First-principles data

formula; space group; theory; result; experimental value
BiFeO3; C2/m; HSE06; "calculated minimum direct band gap 3.33 eV; calculated Eg (with SOC) 3.17 eV"; -
MgCd2ZnTe4; I-4; HSE06; "calculated minimum direct band gap 2.14 eV; calculated Eg (with SOC) 1.84 eV; calculated minimum direct band gap with spin-orbit coupling 1.84 eV"; -
zinc indium ruthenium oxide Zn2InRuO6; C2/c; r2SCAN; calculated minimum direct band gap 1.09 eV; -
Li4IBr2Cl; Pmn2_1; HSE06; "calculated minimum direct band gap 5.93 eV; calculated Eg (with SOC) 5.68 eV; calculated minimum direct band gap with spin-orbit coupling 5.68 eV"; -
cesium rubidium europium fluoride CsRb2EuF6; C2/m; r2SCAN; calculated minimum direct band gap 0.98 eV; -
NiGa2S4 (nickel thiogallate); C2; HSE06; calculated minimum direct band gap 2.43 eV; NiGa2S4 (P-3m1): smallest direct gap 1.71 eV (0 K, direct absorption edge against temperature)
LaAgW2O8; P-1; HSE06; "calculated minimum direct band gap 3.47 eV; calculated Eg (with SOC) 3.10 eV; calculated minimum direct band gap with spin-orbit coupling 3.43 eV"; -
potassium uranium molybdenum oxide K2UMoO6; I4/mmm; HSE06; calculated minimum direct band gap 1.28 eV; -
barium copper plutonium selenide Ba2Cu2PuSe5; C2/m; HSE06; calculated minimum direct band gap 0.54 eV; -
KBaPS4; Pnma; HSE06; "calculated minimum direct band gap 3.31 eV; calculated Eg (with SOC) 3.30 eV"; -
V4O5F7; P1; r²SCAN+U; calculated minimum direct band gap 1.59 eV; -
Bi2Zr2O7; P21; HSE06; "calculated minimum direct band gap 4.50 eV; calculated Eg (with SOC) 3.89 eV; calculated minimum direct band gap with spin-orbit coupling 3.97 eV"; Bi2Zr2O7 (defect fluorite, Fm-3m): band gap 2.27 eV (powder, UV-Vis-NIR diffuse reflectance)